Computed values

Formula & Space group & Case & Functional & Remark & Result & experimental value \\
\hline
RuCoPtSi6 & P3m1 & - & PBEsol & - & density of states N(E) averaged over approximately EF ± 0.2 eV 0.364 states/eV per atom & - \\
chalcopyrite ZnGeP2 & - & -1% equibiaxial strain in (001) & PET-MAD-S 1.6 (machine-learned potential) & - & strain energy per atom 1.495 meV per atom; mean in-plane normal stress in the tension-positive convention -1.219 GPa & - \\
GaAl2As3 & P3m1 & +2.4% equibiaxial strain in (0001) & PET-MAD-S 1.6+D3(BJ) (machine-learned potential) & without LO-TO splitting & ω_max(Γ) 377 cm⁻¹ & - \\
Ta3V7P6 & P-62m & - & PBE & - & enthalpy of formation -0.78 eV per atom & - \\
hexagonal Ni2In & - & P = 6 GPa & PBE & - & a-axis lattice constant 4.257 angstrom; c-axis length 5.172 angstrom; density 9.499 g cm⁻³; ⟨dNN⟩ 2.501 angstrom; minimum distance from In to its nearest neighbors 2.458 angstrom; longest In–X distance (X = first-shell neighbor) 2.777 angstrom & Ni2In (β, NiAs type, P63/mmc) at ambient pressure: a = 4.17, c = 5.12 Å \\
CuSb2GaTe5 & P3m1 & +3.6% biaxial strain in the (0001) plane & PBE+D3(BJ) & doubtful & strain energy per atom 14.62 meV per atom & - \\
LiCr3O2F6 & P21/c & - & PBE+U & - & max. atomic spin moment ms 2.920 Bohr magnetons & - \\
WCrO6 & - & sheet, on the lattice of WMoO6 & PBE+U & doubtful & theoretical smallest direct gap 1.336 eV & - \\
Be4TiV & F-43m & +2.4% equibiaxial strain in (110) & PBEsol & - & net spin moment 0.38 μB per atom & - \\
CuAsTe2 & P-4m2 & - & PBE & - & density of states N(E) averaged over approximately EF ± 0.2 eV 0.294 states/eV per atom; ⟨vF⟩ 4.042 10⁵ m/s & - \\
w-BN & P63mc & - & PBE & - & theoretical VBM–CBM gap 5.21 eV & BN (hexagonal, P63/mmc): band gap = 6.4 eV (approximate) \\
Co2TiWO8 & Amm2 & - & PET-OMat-S (machine-learned potential) & not the ground state; without LO-TO splitting & ω_max(Γ) 910 cm⁻¹ & - \\
BaPbO2 & Pma2 & - & PBEsol & - & a-axis lattice constant 5.171 angstrom; b-axis length 5.569 angstrom; c-axis length 5.428 angstrom; density 8.001 g cm⁻³; ⟨dNN⟩ 2.321 angstrom & - \\
HfSiTe & P4/nmm & +1.5% [110] uniaxial strain & PBE+D3(BJ) & - & a-axis lattice constant 3.671 angstrom; c-axis length 9.308 angstrom; density 8.848 g cm⁻³; ⟨dNN⟩ 2.745 angstrom; minimum distance from Te to its nearest neighbors 2.884 angstrom; longest Te–X distance (X = first-shell neighbor) 2.914 angstrom & unstrained HfSiTe (P4/nmm): a = 3.67, c = 9.73 Å (diffraction), density = 8.47 g/cm³ (calculated from lattice parameters) \\
2H-GaSb & - & -1% equibiaxial strain in (0001) & r²SCAN & - & strain energy per atom 2.752 meV per atom; mean in-plane normal stress in the tension-positive convention -1.385 GPa & - \\
BiAlSb2Te6 & R3m & +1.6% equibiaxial strain in (0001) & r²SCAN+D3(BJ) & - & strain perpendicular to the (0001) plane -1.697 % & - \\
Fe2PtNi & Pmmm & +2% biaxial strain in the (001) plane & PBEsol & - & a-axis lattice constant 2.667 angstrom; b-axis length 3.685 angstrom; c-axis length 5.092 angstrom; density 12.13 g cm⁻³; ⟨dNN⟩ 2.477 angstrom; minimum distance from Pt to its nearest neighbors 2.546 angstrom & - \\
SiZrO4 & I-4m2 & -3.6% equibiaxial strain in (001) & SevenNet-l3i5 (machine-learned potential) & - & volume per atom 11.5 Å^3/atom & unstrained SiZrO4 (I41/amd): volume = 10.88 Å³/atom (diffraction) \\
As2S3 & - & 2D sheet, uniaxial strain of +2% in the sheet plane, transverse to the shortest primitive vector & PBEsol+D3(BJ) & - & EA 3.46 eV & - \\
Ag2Co2O3 & P21/c & - & PBE+U & - & enthalpy of formation -0.76 eV per atom & - \\
InAlSeTe & P3m1 & +1.6% equibiaxial strain in (0001) & rev-vdW-DF2 & - & a-axis lattice constant 4.121 angstrom; c-axis length 16.95 angstrom; density 4.642 g cm⁻³; ⟨dNN⟩ 2.675 angstrom; minimum distance from Se to its nearest neighbors 2.581 angstrom; longest Se–X distance (X = first-shell neighbor) 2.693 angstrom & - \\
PbTi2SiO8 & P3m1 & P = 2 GPa & PBEsol & - & a-axis lattice constant 5.840 angstrom; c-axis length 9.631 angstrom; density 2.679 g cm⁻³; ⟨dNN⟩ 1.729 angstrom; minimum distance from Si to its nearest neighbors 1.605 angstrom; longest Si–X distance (X = first-shell neighbor) 1.622 angstrom & - \\
Na4RuIrO6 & C2 & - & PBE & - & net spin moment 0.25 μB per atom & - \\
PtCd2 & Fm-3m & in the PtGa2 lattice & rSCAN & - & density of states N(E) averaged over approximately EF ± 0.2 eV 0.303 states/eV per atom; ⟨vF⟩ 11.36 10⁵ m/s & - \\
Ge2S3Se & P3m1 & - & r²SCAN+rVV10 & - & theoretical VBM–CBM gap 0.00 eV & - \\
TaNbC2 & P4/mmm & - & RPBE & - & density of states N(E) averaged over approximately EF ± 0.2 eV 0.343 states/eV per atom; ⟨vF⟩ 8.379 10⁵ m/s & - \\
In2SeS & Pmn21 & - & r²SCAN & - & CBM effective mass 0.33 m_0 & - \\
Li2CuBi & Fm-3m & P = 8 GPa & r²SCAN+D3(BJ) & - & density of states N(E) averaged over approximately EF ± 0.2 eV 0.278 states/eV per atom; ⟨vF⟩ 7.933 10⁵ m/s & - \\
In5Al3N8 & C2/m & +1% biaxial strain in the (010) plane, other dimensions held & SCAN & - & orientationally averaged effective hole mass (harmonic average) 0.690 m_0 & - \\
Al4PAs3 & P-43m & +1% uniaxial strain along [001] & PET-OMat-S (machine-learned potential) & - & strain energy per atom 0.586 meV per atom; uniaxial stress (+ tensile, − compressive) 0.800 GPa & - \\
LiIr & P-6m2 & - & SCAN & - & enthalpy of formation -0.31 eV per atom & - \\
HfTi2NbN4 & Pmm2 & P = 4.5 GPa & PBEsol & - & volume per atom 10.1 Å^3/atom & - \\